Task: estimate the PBEsol+SOC result for Gd₂CuO₄ [I4/mmm, no. 139].
Answer: calculated E_gap 0.00 eV
As measured, it has a band gap of 1.41 eV (powder, diffuse reflectance).